Sc3CoAg2 (#123), on the lattice of Sc3CoCu2 by DFT (r2SCAN) => density of states within about 0.2 eV of the Fermi level 0.705 states/eV per atom
SrAuP (#119) by DFT (LDA) => volume 22.2 Å³/atom
Ga3Al2P4Sb (#160) by TASK => onset of strong absorption (10 per μm) 3.090 eV, reflectance at 589 nm 26.28 %, refractive index at 589 nm 3.103, extinction coefficient at 589 nm 0.020, refractive index at 193 nm 1.984, extinction coefficient at 193 nm 2.855
TiAg3 (#139) by DFT (r2SCAN) => elastic constant C12 92.81 GPa, elastic constant C13 99.98 GPa, elastic constant C33 134.1 GPa, elastic constant C44 66.98 GPa, largest spin moment on one atom 0.853 μB, Poisson's ratio (Hill average) 0.337
Rh4Sb4SeS3 (R3) by SCAN+rVV10 => calculated band gap 1.03 eV
Ba3SrSn2O8 (#38) by DFT-PBEsol => calculated smallest direct gap 2.791 eV
Mo3Rh2Cu3 (#155) by PBEsol+DMFT => largest lasting moment of a d shell in the paramagnet 0.149 μB, largest instantaneous moment of a d shell 1.790 μB, mass enhancement of the quasiparticles 1.127
Zn2SnGeO6 (#146) by vdW-DF => volume 11.4 Å³/atom
Y2FePt3Si4 (P-4m2) by hybrid DFT (HSE06) (remark: without LO-TO splitting) => top optical phonon 425 cm-1
Hf11Ru (#71) by DFT-PBEsol => density of states within about 0.4 eV of the Fermi level 1.047 states/eV per atom
Mg2Pt4B (#65), at 6 GPa by DFT-PBEsol => density of states within about 0.2 eV of the Fermi level 0.292 states/eV per atom
Cu4ZrSnTe6 (#8) by DFT-PBEsol => energy of formation -0.17 eV/atom
CuAg3C4N4S4 (P1) by PET-OMAD-S (machine-learned potential) => bulk modulus 17 GPa
InAlSe3 (#36), -1.5% biaxial strain in the (010) plane by r2SCAN+D3(BJ) => volume 25.1 Å³/atom
HfTaZr2Ge2 (#99) by DFT (r2SCAN) => elastic constant C33 302.9 GPa, elastic constant C44 59.96 GPa, Poisson's ratio (Hill average) 0.328, longitudinal speed of sound in a polycrystal 4.574 km/s, transverse speed of sound in a polycrystal 2.313 km/s, elastic Debye temperature 289.9 K
cubic trihafnium tetranitride, -1.2% uniaxial strain along [111] by hybrid DFT (HSE06) => mean electron mass 0.37 m_e
CdZnSnO4 (Pmma), -2% uniaxial strain along [001] by HSE06@PBE => calculated smallest direct gap 2.145 eV
Ni2Se (Cmcm), +1% uniaxial strain along [001] by DFT (LDA) => density of states within about 0.2 eV of the Fermi level 1.133 states/eV per atom
Mg2Y3Sn (P-3m1), +2.4% biaxial strain in the (0001) plane, other dimensions held by DFT-PBEsol => calculated band gap 0.00 eV
cubic Laves phase uranium dialuminide by MACE-MPA-0 (machine-learned potential) => volume 19.0 Å³/atom
Nb3C4 (#71) by DFT-PBEsol (remark: without LO-TO splitting) => top optical phonon 1355 cm-1
Cd5ZnS3Se3 (#156) by SevenNet-l3i5 (machine-learned potential) => shear modulus (Hill average) 15.09 GPa, Young's modulus (Hill average) 41.13 GPa, elastic constant C11 68.32 GPa, elastic constant C12 41.13 GPa, elastic constant C13 35.85 GPa, elastic constant C33 87.14 GPa
Al8P5As3 (#6) by GFN1-xTB (tight binding) => volume 21.4 Å³/atom
PtPd5Ni6 (#25) by DFT (r2SCAN) => density of states within about 0.4 eV of the Fermi level 1.165 states/eV per atom, spin polarisation near the Fermi level -68.64 %, largest spin moment on one atom 0.974 μB
Cu2TlIn5P4S4 (I-42m) by r2SCAN-L (remark: doubtful: the gap is so narrow that the bands may be crossed or inverted) => calculated band gap 0.02 eV
Ti6CoPd (I4/mmm) by hybrid DFT (HSE06) => bulk modulus 143 GPa
Pt7Ni2 (#162), no spin by DFT (r2SCAN) (remark: doubtful: it includes the strain energy of another functional's geometry) => energy relative to the ferromagnetic start 307.2 meV per Ni atom
RuIr7 (Fm-3m) by vdW-DF3-opt1 => density of states within about 0.2 eV of the Fermi level 0.976 states/eV per atom
CoPtFe6 (#187) by PET-OMat-S (machine-learned potential) (remark: not the ground state) => elastic constant C44 55.33 GPa, Poisson's ratio (Hill average) 0.318, longitudinal speed of sound in a polycrystal 4.984 km/s, transverse speed of sound in a polycrystal 2.572 km/s, elastic Debye temperature 376.7 K
CsAgO2 (Pmmm) by DFT-PBEsol => lowest optical phonon at the zone centre (negative if imaginary) 55.65 cm⁻¹
wolframite-type zinc tungsten oxide, at 10 GPa by DFT (r2SCAN) => volume 10.5 Å³/atom; vs measured: ZnWO4 (P2/c) at ambient pressure: volume = 11.03 Å³/atom (diffraction)
Mn2Ir3Zn (P4/mmm) by OFR2 (remark: not the ground state; doubtful: it relaxed to a cell whose proportions differ from the given one's by over 8%) => energy of formation -0.20 eV/atom